[GGA-PBEsol] L12 TaIr3 (space group Pm-3m), at 2 GPa: volume = 15 Å³ per atom [experiment: TaIr3 (Pm-3m) at ambient pressure: volume = 14.70 Å³/atom (diffraction)]
[PET-OMat-S (machine-learned potential)] Ge3SSe2 (space group C2/c): volume = 22 Å³ per atom
[GGA-PBEsol] intermetallic Nb3Ru4Cu (space group I4/mmm), -3.6% biaxial strain in the (001) plane: volume = 14 Å³ per atom
[PET-OMat-S (machine-learned potential)] intermetallic LaAgAu3 (space group Imm2): volume = 22 Å³ per atom
[PET-OMAD-S (machine-learned potential)] intermetallic TiW4 (space group P-1): volume = 16 Å³ per atom
[mBEEF] Ga2Se2Te (space group I41md): volume = 30 Å³ per atom [experiment: volume = 28.26 Å³/atom (diffraction)]
[GGA-PBEsol] aluminum indium gallium arsenide (Al2InGa2As5) (space group Cm), +2.4% biaxial strain in the (010) plane: volume = 25 Å³ per atom
[r2SCAN meta-GGA] MgInI2Cl (space group P4/mmm): volume = 33 Å³ per atom
[GGA-PBEsol] In3BN2P2 (space group P-4m2), -0.75% biaxial strain in the (001) plane: volume = 16 Å³ per atom
[r2SCAN+SOC] GaB4N4Sb (space group Imm2): volume = 9 Å³ per atom
[r2SCAN meta-GGA] LaSnSbO6 (space group P312): volume = 14 Å³ per atom
[Stillinger-Weber (force field)] Cd3Se2Te (space group P3m1): volume = 30 Å³ per atom
[GGA-PBEsol] Nb2HfC3 (space group Immm): volume = 11 Å³ per atom
[N12] Sr2Mg4Pt2SnPb (space group Amm2): volume = 24 Å³ per atom
[vdW-DF-cx] CsMg4PAs2 (space group P4/mmm): volume = 26 Å³ per atom
[GGA-PBEsol] cesium lithium scandium chloride (Cs2LiScCl6) (space group Fm-3m), at 1 GPa: volume = 25 Å³ per atom [experiment: Cs2LiScCl6 (R-3m) at ambient pressure: volume = 27.66 Å³/atom (diffraction)]
[DFT-LDA] half-Heusler TiIrAs (space group F-43m), +1% biaxial strain in the (001) plane: volume = 17 Å³ per atom
[MS2] MgZn3Se2Te2 (space group P3m1), at 2 GPa: volume = 26 Å³ per atom
[GGA-PBEsol] intermetallic MoIr2Cu (space group P4/mmm): volume = 14 Å³ per atom
[r2SCAN+SOC] Al2SbAs (space group P4/mmm): volume = 21 Å³ per atom
[DFT-LDA] VTe2 (space group R3m): volume = 23 Å³ per atom [experiment: VTe2 (C2/m): volume = 24.47 Å³/atom (diffraction)]
[r2SCAN+D4] LiHTe (space group Ama2): volume = 23 Å³ per atom
[vdW-DF3-opt1] potassium aluminate (space group C2): volume = 18 Å³ per atom [experiment: KAlO2 (Pbca): volume = 14.35 Å³/atom (diffraction)]
[vdW-DF-cx] intermetallic Ag5Sn (space group R32), +3.6% biaxial strain in the (10-10) plane: volume = 19 Å³ per atom